| compound | symmetry | system | functional | remark | result | lab value |
|---|---|---|---|---|---|---|
| SbSBr (antimony sulfobromide) | Pnma | - | PBE+D3(BJ) | - | volume 26.0 Å³/atom | volume = 26.18 Å³/atom (diffraction) |
| Ti2SiGe (11-20) surface | P-6m2 | 7.0 Å thick | PBEsol | - | surface energy 1.71 J/m2 | - |
| Pt2AgZn (110) surface | P4/mmm | 4.0 Å thick | r2SCAN | - | work function 5.07 eV | - |
| CdI2-type iron(II) bromide | P-3m1 | 2D sheet, number of layers: 2 | PBE | - | density of states within about 0.2 eV of the Fermi level 0.865 states/eV per atom; spin polarisation near the Fermi level -100 %; largest spin moment on one atom 3.383 μB | - |
| Mn2P (dimanganese phosphide) | P-62m | As-on-P substitution (site 2 of 2), 16.7% As substitution | PBE | - | density of states within about 0.4 eV of the Fermi level 0.896 states/eV per atom; spin polarisation near the Fermi level 25.17 %; net spin moment of the cell 21.2 μB; largest spin moment on one atom 2.879 μB | - |
| TiPt2S2Se4 | Cm | 2D sheet, number of layers: 2 | r2SCAN+D3(BJ) | - | hole mass (harmonic mean over directions) 0.362 m_e | - |
| wurtzite zinc oxide | - | - | PBE0@PBE | - | calculated band gap 3.17 eV | band gap = 3.44 eV |
| TaMoS3Se | P3m1 | neutral antisite Se on the Mo sublattice, 24-atom supercell, referenced to the pure elements | PET-OMat-S (machine-learned potential) | doubtful: it includes the strain energy of another functional's geometry | formation energy 5.46 eV | - |
| Sc4InN5 (100) surface | C2/m | 18.4 Å thick | PBEsol | - | surface energy 3.31 J/m2 | - |
| Al2TeSe | - | 2D sheet | PBEsol+D3(BJ) | doubtful | ionization energy 4.63 eV | - |
| ScInGaN3 (11-20) surface | P3m1 | 9.5 Å thick | PBEsol | - | surface energy 1.96 J/m2 | - |
| Li2Ga2Te3Se | Fmm2 | - | PET-OMat-S (machine-learned potential) | - | formation energy -0.68 eV/atom | - |
| TiSnS4 | I-4 | neutral Ti-on-Sn antisite, 30-atom cell | LDA | - | mean outward shift of the defect site's first shell of neighbours -0.155 Å; largest shift of a host atom 0.156 Å | - |
| KTl2Bi | Fm-3m | (110) surface, 5.8 Å film | PBE | - | mean distance to the nearest neighbour 3.467 Å; distance between the film's outermost nuclei 3.746 Å; shortest distance between two atoms 3.371 Å | - |
| C3Si5 | R3m | - | PBE | - | formation energy 0.21 eV/atom | - |
| MoAl5 | P6322 | Pb substituting for Al (site 1 of 3), 1 in 30 | r2SCAN | - | substitution energy 2.46 eV | - |